With PBEsol, we obtain for gamma-CuTi (at a pressure of 8 GPa) an atomic volume of 13.2 Å^3/atom. Experimentally, CuTi (P4/nmm) at ambient pressure has a volume of 14.22 Å³/atom (diffraction).
Calculations on Ca$_3$Er$_2$Ge$_8$Ni$_{17}$ in Amm2 with PBE yield an atomic volume of 14.9 Å^3/atom.